{"compound": "Ni31Si12", "space_group": "P321", "method": "r2SCAN+rVV10", "elastic constant C33 [GPa]": 344, "elastic constant C44 [GPa]": 67.3, "elastic constant C66 [GPa]": 81.5}
{"compound": "filled skutterudite P12PrRu4", "method": "r2SCAN+rVV10", "elastic constant C33 [GPa]": 325, "elastic constant C44 [GPa]": 113, "elastic constant C66 [GPa]": 113}
{"compound": "rocksalt CsF", "space_group": "Fm-3m, cubic", "method": "AM05", "elastic constant C33 [GPa]": 39.2, "elastic constant C44 [GPa]": 8.2, "elastic constant C66 [GPa]": 8.2, "lab value": "C44 7.58 GPa (rocksalt)"}
{"compound": "wurtzite CdSe", "space_group": "P63mc", "method": "vdW-DF2", "elastic constant C33 [GPa]": 63.8, "elastic constant C44 [GPa]": 10.5, "elastic constant C66 [GPa]": 11.9, "lab value": "C33 83.55 GPa (hexagonal, single crystal, 298 K), C44 13.2 GPa (at room temperature, on a single crystal), C66 14.4 GPa (wurtzite, single crystal)"}
{"compound": "L12 AuCu3", "method": "vdW-DF2", "elastic constant C33 [GPa]": 115, "elastic constant C44 [GPa]": 32.6, "elastic constant C66 [GPa]": 32.6, "lab value": "C44 66.3 GPa (fcc, single crystal, ordered)"}
{"compound": "rocksalt HPd", "method": "DFT-PBEsol", "elastic constant C33 [GPa]": 241, "elastic constant C44 [GPa]": 64.9, "elastic constant C66 [GPa]": 64.9}
{"compound": "quartz-type AsGaO4", "method": "vdW-DF3-opt2", "elastic constant C33 [GPa]": 97.1, "elastic constant C44 [GPa]": 25.6, "elastic constant C66 [GPa]": 15.3, "lab value": "C33 103.5 GPa (single crystal, Brillouin spectroscopy), C44 30.7 GPa (single crystal, Brillouin spectroscopy), C66 19.12 GPa (single crystal, Brillouin spectroscopy)"}
{"compound": "C15 TaV2", "space_group": "Fd-3m", "method": "revPBE", "elastic constant C33 [GPa]": 247, "elastic constant C44 [GPa]": 28.1, "elastic constant C66 [GPa]": 28.1}
{"compound": "hcp Tm", "space_group": "P63/mmc, hexagonal", "method": "BLYP", "elastic constant C33 [GPa]": 86.4, "elastic constant C44 [GPa]": 27.8, "elastic constant C66 [GPa]": 27.6, "lab value": "C33 81.5 GPa (ultrasonic velocities at room temperature), C44 28.2 GPa (ultrasonic velocities at room temperature)"}
{"compound": "α-SeSn", "method": "vdW-DF3-opt2", "elastic constant C33 [GPa]": 40.0, "elastic constant C44 [GPa]": 38.2, "elastic constant C66 [GPa]": 14.8}
{"compound": "Nb", "space_group": "Im-3m", "method": "vdW-DF-cx", "elastic constant C33 [GPa]": 261, "elastic constant C44 [GPa]": 15.1, "elastic constant C66 [GPa]": 15.1, "lab value": "C44 28.7 GPa (single crystal, 300 K)"}
{"compound": "Al2O4Zn spinel", "space_group": "Fd-3m, cubic", "method": "rev-vdW-DF2", "elastic constant C33 [GPa]": 284, "elastic constant C44 [GPa]": 140, "elastic constant C66 [GPa]": 140, "lab value": "C44 139 GPa (spinel, single crystal, 298 K, Brillouin scattering)"}
{"compound": "TbIG (Fe5O12Tb3)", "method": "rev-vdW-DF2", "elastic constant C33 [GPa]": 251, "elastic constant C44 [GPa]": 68.1, "elastic constant C66 [GPa]": 68.1}
{"compound": "chalcopyrite AgGaSe2", "method": "rVV10", "elastic constant C33 [GPa]": 59.2, "elastic constant C44 [GPa]": 17.4, "elastic constant C66 [GPa]": 23.5, "lab value": "C33 70.7 GPa (inelastic neutron scattering), C44 21.2 GPa (inelastic neutron scattering), C66 24.7 GPa (inelastic neutron scattering)"}
{"compound": "LaNiO2", "space_group": "P4/mmm", "method": "PBE+U", "elastic constant C33 [GPa]": 237, "elastic constant C44 [GPa]": 24.4, "elastic constant C66 [GPa]": 88.0}
{"compound": "δ-CW", "method": "r2SCAN+rVV10", "elastic constant C33 [GPa]": 1010, "elastic constant C44 [GPa]": 322, "elastic constant C66 [GPa]": 250, "lab value": "C33 972 GPa (single crystal), C44 328 GPa (single crystal, ultrasonic pulse-echo)"}